Simulation summary

LDA gives WRu (P4/mmm, tetragonal) (using the NbRu cell parameters) a density of states within about 0.2 eV of the Fermi energy of 1.459 states/eV per atom and an average v_F of 3.956 10⁵ m/s. r2SCAN predicts that TaWNb (Amm2, orthorhombic) has a formation enthalpy of -0.04 eV/atom. CHGNet 0.3.0 (machine-learned potential) predicts that HgZn₃S₄ (P4̄m2, tetragonal) (under biaxial strain of +1.2% in the (001) plane) (remark: without LO-TO splitting) has an ω_max(Γ) of 286 1/cm. MACE-MPA-0 (machine-learned potential) gives YIn₂GaO₆ (P6̄m2, hexagonal) a G_VRH of 46.87 GPa, a polycrystalline Young's modulus (Hill) of 127.0 GPa, a C11 of 219.8 GPa, a C12 of 153.3 GPa, a C13 of 91.22 GPa and a C33 of 214.2 GPa. MS2 gives a two-dimensional crystal of Ge₄S₅Se₃ (remark: doubtful: the gap is so narrow that the bands may be crossed or inverted) a theoretical direct gap E_g,dir of 0.195 eV. PBE gives Sc2In2GaN5 (Imm2) a theoretical E_g of 1.11 eV. PBE predicts that AlYO₃ (P3m1, trigonal) has a formation enthalpy of -2.97 eV/atom. Experiment gives AlYO3 (perovskite, Pnma) a formation enthalpy of -1813.4 kJ/mol (298 K). PBEsol gives Ga₂AlSbAs₂ (P3m1, trigonal) (-2% axial strain in the [112̄0] direction) a strain energy per atom of 2.705 meV/atom and a uniaxial tensile stress (negative in compression) of -1.810 GPa. PBEsol gives NaCoF₄ (Cmmm, orthorhombic) (under biaxial strain of -0.5% in the (001) plane) a volume of 12.7 A^3/atom. r2SCAN gives Li₂ZnO₄ (I4₁/amd, tetragonal) a density of states within about 0.4 eV of the Fermi energy of 1.192 states/eV per atom. GW (G₀W₀@LDA) gives wurtzite BeO (P63mc) (+1.6% uniaxial strain along [0001]) a theoretical E_g of 10.54 eV. When unstrained BeO (wurtzite, P63mc) is measured, the band gap is 10.6 eV. PBE gives MnB3C (P21/c) a formation enthalpy of 0.08 eV/atom. PBEsol gives Ca₂H₃PO₆ (P6̄2m, hexagonal) a formation enthalpy of -2.03 eV/atom. PET-OMat-S (machine-learned potential) gives GeSi₁₁ (C2, monoclinic) a volume of 20.6 A^3/atom. PBEsol predicts that hcp Li (P6₃/mmc, hexagonal) has a D_calc of 0.569 g/cm³, a mean nearest-neighbour (NN) spacing of 3.034 Å, a length of lattice vector a of 3.034 Å, a c-axis length of 5.079 Å and a minimum distance from Li to any other atom of 3.034 Å. As measured, Li (P63/mmc) has a density of 0.544 g/cm³ (hcp, 78 K, X-ray diffraction) and a = 3.111 Å (alpha, hcp (Mg type), below 72 K). LDA+SOC predicts that fcc Ag (remark: doubtful) has a density of states within about 0.2 eV of the Fermi energy of 0.282 states/eV per atom. PBE predicts that Pb5S2Se3 (R-3m) (remark: doubtful) has an effective mass of electrons of 0.14 mₑ. SevenNet-l3i5 (machine-learned potential) predicts that Sr2PbSnO6 (P4/mmm) has a bulk modulus B_0 of 119 GPa. PBE gives L12 Pt3Zn (Pm-3m) (+2% uniaxial strain along [001]) a density of states within about 0.2 eV of the Fermi energy of 0.902 states/eV per atom, a strain energy per atom of 2.369 meV/atom and a uniaxial tensile stress (negative in compression) of 2.654 GPa. r2SCAN predicts that L11 NiCu (-3.6% (0001) biaxial strain, out-of-plane dimension fixed) (remark: doubtful) has a largest local spin magnetic moment μ_spin of 0.293 μB. LDA gives Cd₃S₂Se (Cm, monoclinic) a volume of 25.4 A^3/atom. PET-OMat-S (machine-learned potential) gives PdRuSi (P-62m) (remark: without LO-TO splitting) an ω_max(Γ) of 392 1/cm. PBE gives GeSi₂O₆ (C222, orthorhombic) (-1.5% (001) biaxial strain, out-of-plane dimension fixed) (remark: doubtful) a hole effective mass m_h* harmonically averaged over directions of 2.699 mₑ. PBE predicts that cubic perovskite BaZrO₃ has a lowest optical phonon frequency at Γ (imaginary shown as negative) of 98.98 1/cm.